| crystal | space group | case | observed | theory | average volume per atom [Å³ per atom] |
|---|---|---|---|---|---|
| ZnWO₃ | C2/m, #12 | - | - | DFT-r2SCAN | 11 |
| Co₄NiSi₁₀ | Immm, #71 | under 2 GPa | - | DFT-r2SCAN | 12 |
| In₄PAs₂Sb | R3m, #160 | - | - | DFT (LDA) | 28 |
| beta-K₂Hg₃Ge₂S₈ | - | - | volume 25.76 Å³/atom (293 K, diffraction) | CHGNet 0.3.0 (machine-learned potential) | 28 |